DFT results

tetragonal Ni₂CoPd (P4/mmm, No. 123) / PET-OMat-S (machine-learned potential) (remark: without LO-TO splitting) / highest zone-center phonon frequency: 268 cm⁻¹
orthorhombic Zr₃SnS₈ (Imm2, No. 44) / rev-vdW-DF2 / volume: 22.3 Å³ per atom
orthorhombic RuAg (Cmmm, No. 65) / revPBE / theoretical band gap: 0.00 eV
MnFePtNi (Pmmm), +3% biaxial strain in the (010) plane, other dimensions held / PBE (remark: not the ground state) / net magnetic moment: 1.59 μB per atom
tetragonal CoCuAl (I4mm, No. 107) / PET-OMat-S (machine-learned potential) (remark: without LO-TO splitting) / highest zone-center phonon frequency: 312 cm⁻¹
cubic HfSiO₄ (F-43m, No. 216) / PBE / theoretical band gap: 4.71 eV [expt.: HfSiO4 (amorphous): band gap 6.0 eV]
tetragonal In₂BSb₃ (I-4m2, No. 119) / PET-OMat-S (machine-learned potential) / elastic constant C44: 31.05 GPa
trigonal AuCuSn₂ (P3m1, No. 156), +1% uniaxial strain along [0001] / r2SCAN / volume: 20.8 Å³ per atom
CrB-type YSi (Cmcm, No. 63) / SevenNet-0 (machine-learned potential) / formation energy: -0.86 eV per atom [expt.: formation enthalpy -0.698 eV/atom (298 K)]
sphalerite-type CdTe / PBE (remark: without LO-TO splitting) / highest zone-center phonon frequency: 132 cm⁻¹ [expt.: highest zone-centre phonon 141 cm⁻¹ (Raman scattering)]
CdHgSe2 (R3m) / r2SCAN / formation energy: -0.49 eV per atom
orthorhombic Fe₂SnBi₃O₈ (Ama2, No. 40) / PBE+U / formation energy: -1.60 eV per atom
In2GaAlP4 (P3m1), P3m1 order with 40% unlike pairs / PBE / theoretical band gap: 0.80 eV [expt.: Al0.25Ga0.25In0.5P (alloy, F-43m): band gap 2.25 eV (disordered alloy, at direct-indirect crossover composition)]
GeSb2Te4, sheet / PBE / mean electron effective mass: 0.09 electron masses
Rb6PAs (P-6m2) / PBE+D3(BJ) / volume: 41.6 Å³ per atom
Fe3Co3Pd2Ni4 (Cm) / EAM (force field) (remark: without LO-TO splitting) / highest zone-center phonon frequency: 283 cm⁻¹